BaCuP2O7 (P-1), neutral O vacancy (site 6 of 7), 44-atom cell / AM05 (remark: doubtful: the moment doesn't fit the electron count, so bands are partly filled on this k-mesh) / total spin moment per cell: 0.602 Bohr magnetons / maximum local spin moment: 0.556 Bohr magnetons
V3Mo2Rh (P4/mmm), (101) surface, 11.5 Å film / hybrid DFT (HSE06) / electronic density of states near the Fermi level (within about 0.2 eV): 0.586 states/eV per atom
As2 Ge3 P1 (C2/m, monoclinic), neutral Li_i, 36-atom cell, from the pure elements / HSE06+D3(BJ) (remark: doubtful: it includes the strain energy of another functional's geometry) / E_form: -0.41 eV
Ag1 O3 Te1 (P2_1/m, monoclinic), Br_Te (6-fold site), 1 in 8 / DFT (r2SCAN) / substitution energy: 6.38 eV
(101)-oriented Ba3 Cu2 O6 surface (I4/mmm, tetragonal), 3.8 Å film / PBEsol+DMFT / largest paramagnetic-state d-shell local moment at long times: 0.433 Bohr magnetons / largest instantaneous d-shell moment m_inst: 0.946 Bohr magnetons / quasiparticle mass enhancement: 1.799
NiPS (Pca21), (010) surface, 11.0 Å film / DFT (r2SCAN) / electronic density of states near the Fermi level (within about 0.2 eV): 0.515 states/eV per atom
Ag2SnGeTe4 (Fmm2), neutral Sn vacancy, 32-atom cell / DFT (r2SCAN) / electronic density of states near the Fermi level (within about 0.4 eV): 0.389 states/eV per atom
h-BN (P6_3/mmc, hexagonal) / GFN1-xTB (tight binding) / V/N: 9.3 Å³/atom [experiment: volume 9.04 Å³/atom (diffraction)]
Nb2 Pt1 S8 Ti1 (P3m1, trigonal), neutral O_i, 36-atom cell / r2SCAN-L / electronic density of states near the Fermi level (within about 0.4 eV): 0.377 states/eV per atom
In1 Sc1 Zn1 (P31m, trigonal), Ag_Zn (next to 3 In and 6 Sc), 1 in 9 / hybrid DFT (HSE06) / electronic density of states near the Fermi level (within about 0.4 eV): 0.503 states/eV per atom
(11-20)-oriented Co4 Cu1 Ni1 surface (P3m1, trigonal), 4.9 Å film / hybrid DFT (HSE06) (remark: doubtful: the run may have ended in a false, metastable or unconverged electronic or spin state) / total magnetic moment per atom: 1.44 Bohr magnetons per atom
(100)-oriented Pt1 Ta8 surface (I4/mmm, tetragonal), 9.6 Å film / r2SCAN+SOC / electronic density of states near the Fermi level (within about 0.2 eV): 1.037 states/eV per atom
(110)-oriented Cu4 Pt1 Rh1 surface (P4/mmm, tetragonal), 5.7 Å film / DFT (PBEsol) / calculated bandgap energy: 0.00 eV
NbIr (P4/mmm), Na substituting for Ir, 1 in 16 / DFT (PBEsol) / electronic density of states near the Fermi level (within about 0.4 eV): 0.766 states/eV per atom
Al1 Au2 Zr1 (P6_3/mmc, hexagonal) / DFT (PBEsol) / elastic tensor component C33: 246.4 GPa / elastic tensor component C44: 60.45 GPa / Poisson's ratio (Hill): 0.334 / longitudinal wave velocity of the polycrystalline aggregate: 4.415 km/s / S-wave velocity of the polycrystalline material: 2.202 km/s / θD^el: 280.1 K
Au2 Co1 Cu3 Sn6 (P3m1, trigonal), neutral Vac_Au (next to 1 Co, 1 Cu and 6 Sn), 36-atom cell, from the pure elements / DFT (r2SCAN) / E_form: 1.20 eV
Ba1 Co1 O8 S2 (R-3, rhombohedral), neutral Vac_Co, 48-atom cell / HLE16 / total spin moment per cell: 11 Bohr magnetons / maximum local spin moment: 2.804 Bohr magnetons
SrBe2N2 (I4/mcm), (100) surface, 5.6 Å film / DFT (PBEsol) / VBM depth below vacuum: 4.32 eV
Co1 Cs1 K2 O2 (I4/mmm, tetragonal), neutral Vac_O, 30-atom cell / DFT (PBEsol) / total spin moment per cell: 10 Bohr magnetons / maximum local spin moment: 1.649 Bohr magnetons
Mn1 P1 Pt5 (P4/mmm, tetragonal), neutral N_i, 28-atom cell, from the pure elements / WC (remark: doubtful: it includes the strain energy of another functional's geometry) / E_form: 1.95 eV
Ga8 Rh1 Sc2 (Cmmm, orthorhombic), Y_Sc, 1 in 6 / hybrid DFT (HSE06) / electronic density of states near the Fermi level (within about 0.4 eV): 0.267 states/eV per atom
(11-20)-oriented Al1 Sb1 Te1 Zn1 surface (R3m, rhombohedral), 4.3 Å film / HSE12 / calculated bandgap energy: 2.76 eV
Sr4Mg3 (I4/mmm), (110) surface, 8.6 Å film / DFT (PBEsol) / work function: 2.77 eV
(110)-oriented Mo1 Pt1 Ti1 V1 surface (F-43m, cubic), 8.7 Å film / DFT (r2SCAN) / surface energy per unit area: 2.40 J m-2